First-principles data

| Compound | Space group | System | Theory | Remark | Average volume per atom [A^3/atom] | experimental value |
|---|---|---|---|---|---|---|
| trigonal Mo3Se4Te2 | P3m1, trigonal | under an applied pressure of 1 GPa | r2SCAN+D3(BJ) | - | 22.1 | - |
| rhombohedral aluminum silicide (Al6Si5) | R-3c, rhombohedral | under uniaxial strain of -1% in the [0001] direction | PET-OMat-S (machine-learned potential) | - | 19.3 | - |
| rhombohedral Ca-Rh-Zn compound Ca2Rh3Zn | R-3m, rhombohedral | under uniaxial strain of -1% in the [0001] direction | PET-MAD-S 1.6 (machine-learned potential) | - | 17.6 | - |
| tetragonal Hf-Ru-Rh compound Hf3RuRh2 | P4/mmm, tetragonal | under an applied pressure of 12 GPa | GGA-PBEsol | - | 15.8 | - |
| orthorhombic La-Ga-Al-Tl compound La8Ga6AlTl | Fmm2, orthorhombic | - | GGA-PBEsol | - | 27.4 | - |
| orthorhombic TaYN2O | Pmc21, orthorhombic | under an applied pressure of 5 GPa | GGA-PBEsol | - | 12.5 | - |
| rhombohedral lithium calcium silver chloride (LiCa2AgCl6) | R3, rhombohedral | - | AM05 | - | 24.5 | - |
| cubic ScCa2AsO6 | Fm-3m, cubic | - | MS-PBEl | - | 11.8 | - |
| La2MnFe3As4 | P-4m2 | - | r²SCAN | not the ground state | 18.4 | - |
| SnO2 | I-42d | - | BEEF-vdW | - | 22.7 | SnO2 (P42/mnm): volume = 11.92 Å³/atom (diffraction) |
| rhombohedral AgK2Fr3SbP | R3m, rhombohedral | - | GGA-PBEsol | - | 38.1 | - |
| Ag5Li3 | P4/mmm | - | GGA-PBEsol | - | 17.0 | - |
| CdZnTe2 | P-4m2 | +1% uniaxial strain along [110] | Stillinger-Weber (force field) | - | 31.1 | - |
| rhombohedral titanium gold carbide (Ti2Au2C) | R-3m, rhombohedral | - | LDA | - | 13.9 | - |
| Sn2Si4C5Ge | Pmm2 | at 10 GPa | PET-OMat-S (machine-learned potential) | - | 12.8 | - |
| rhombohedral Hg3CdS2Te2 | R3m, rhombohedral | - | MACE-MPA-0 (machine-learned potential) | - | 32.0 | - |
| tetragonal lead titanium tantalum oxide (Pb2TiTaO6) | P4/mmm, tetragonal | - | MACE-MPA-0 (machine-learned potential) | - | 13.3 | - |
| trigonal Ti2WS2Se4 | P3m1, trigonal | ε_biax = -3% in the (0001) plane | rev-vdW-DF2 | - | 20.1 | - |
| monoclinic InB3P3As | Cm, monoclinic | ε_biax = +1% in the (001) plane | r²SCAN | - | 15.6 | - |
| ScKSnS4 | Imma | - | HSE06 | - | 25.8 | - |
| trigonal lanthanum aluminum silicide (LaAl2Si2) | P-3m1, trigonal | - | SevenNet-0 (machine-learned potential) | - | 21.9 | - |
| tetragonal carbon bisulfide | P42/mnm, tetragonal | - | r2SCAN+rVV10+SOC | - | 26.4 | - |
| Pd3IrGe4 | C2/m | - | r²SCAN | - | 16.4 | - |
| AlB4N5 | I-4 | +3% uniaxial strain along [001] | PET-MAD-S 1.6 (machine-learned potential) | - | 6.8 | - |
| cubic Sc-Ag-Cu compound ScAgCu4 | F-43m, cubic | - | r²SCAN | - | 13.9 | - |
| rhombohedral magnesium zirconium tin oxide (Mg2ZrSnO6) | R3, rhombohedral | - | r²SCAN | - | 11.3 | - |
| orthorhombic Si3C2Ge | C222, orthorhombic | under an applied pressure of 3 GPa | GGA-PBEsol | - | 13.1 | - |
| tetragonal V-Al compound V2Al | I4/mcm, tetragonal | - | HSEsol | doubtful | 13.8 | - |
| cubic Rh-Pd-In compound RhPdIn2 | Fm-3m, cubic | - | r²SCAN | - | 17.0 | - |
| monoclinic strontium bismuth bromide (Sr4BiBr5) | C2/m, monoclinic | - | mBEEF | - | 39.9 | - |
| ScInS2 | R-3m | - | r²SCAN | - | 22.7 | - |
| orthorhombic titanium zirconium nickel silicide (TiZrNiSi3) | Amm2, orthorhombic | - | GGA-PBEsol | - | 14.8 | - |